Experimentally, InNbO4 (P2/c) has a volume of 11.96 Å³/atom (diffraction).
Task: estimate the DFT (PBEsol) result for indium niobate (InNbO₄) (F-43m, cubic).
Answer: volume 29.2 Å³ per atom

Task: estimate the r2SCAN meta-GGA result for BaSrGa4S4Se4 (C222) (at 4 GPa).
Answer: volume 24.3 Å³ per atom